{"compound": "orthorhombic HfZr2TaSi4", "space_group": "#47", "method": "PBE", "average volume per atom [Å³ per atom]": 17}
{"compound": "monoclinic zinc tin trioxide", "space_group": "#12", "system": "uniaxially strained by +1.2% along [010]", "method": "PBEsol", "average volume per atom [Å³ per atom]": 12}
{"compound": "orthorhombic In6AlGaSe8", "space_group": "#38", "method": "MACE-MPA-0 (machine-learned potential)", "average volume per atom [Å³ per atom]": 29}
{"compound": "BaSrTi2O6", "space_group": "Pmm2", "method": "PET-OMAD-S (machine-learned potential)", "average volume per atom [Å³ per atom]": 12}
{"compound": "CaCN2", "space_group": "R-3m", "system": "+2.4% uniaxial strain along [11-20]", "lab value": "unstrained CaCN2 (R-3m): volume 14.54 Å³/atom (diffraction)", "method": "PET-OMat-S (machine-learned potential)", "average volume per atom [Å³ per atom]": 15}
{"compound": "monoclinic In7GaAs8", "space_group": "#6", "method": "PBE+D4", "average volume per atom [Å³ per atom]": 28}
{"compound": "costibite cobalt sulfoantimonide", "system": "(100) in-plane biaxial strain of -1%", "lab value": "unstrained CoSbS (Pmn21): volume 17.15 Å³/atom (diffraction)", "method": "PBEsol", "average volume per atom [Å³ per atom]": 16}
{"compound": "monoclinic Mo3ReS4Te4", "space_group": "#6", "method": "rev-vdW-DF2", "average volume per atom [Å³ per atom]": 21}
{"compound": "hexagonal scandium", "space_group": "#191", "lab value": "Sc (P63/mmc): volume 25.00 Å³/atom (diffraction)", "method": "PBEsol", "average volume per atom [Å³ per atom]": 23}
{"compound": "Rh3Te8", "space_group": "R-3", "method": "PW91", "average volume per atom [Å³ per atom]": 25}
{"compound": "trigonal K2PdC2", "space_group": "#164", "method": "r2SCAN", "average volume per atom [Å³ per atom]": 24}
{"compound": "monoclinic Ge3Si", "space_group": "#12", "system": "(100) in-plane biaxial strain of -0.8%", "method": "PBEsol", "average volume per atom [Å³ per atom]": 22}